Task: estimate the rigid-ion Morse (force field) result for SnZrSi2O8 (space group I-4, no. 82) ((001) biaxial strain, ε = -1.5%).
Answer: mean atomic volume 9.8 Å³/atom

Task: estimate the PBEsol result for WC-type zirconium monotelluride.
Answer: mean atomic volume 23.3 Å³/atom
Experimentally, ZrTe (P-6m2) has a volume of 23.68 Å³/atom (diffraction).

Task: estimate the r2SCAN result for ordered Mg0.25Hg0.25Zn0.5Te0.25Se0.75 (space group Cm, no. 8) (Cm ordering, 67% unlike pairs).
Answer: mean atomic volume 26.6 Å³/atom

Task: estimate the PET-OMAD-S (machine-learned potential) result for Pb3MgSe4 (lead magnesium selenide) (space group R-3m, no. 166) (under uniaxial strain of -1.5% in the [1-100] direction).
Answer: mean atomic volume 26.2 Å³/atom